Calculated properties

[PET-MAD-S 1.6 (machine-learned potential)] YTaGe in I4/mmm: mean atomic volume = 21.3 Å^3/atom
[MACE-MPA-0 (machine-learned potential)] CuFeO2 in C2/m, -1.2% biaxial strain in the (001) plane (remark: doubtful): mean atomic volume = 11.6 Å^3/atom [measured: unstrained CuFeO2 (R-3m): volume = 11.41 Å³/atom (diffraction)]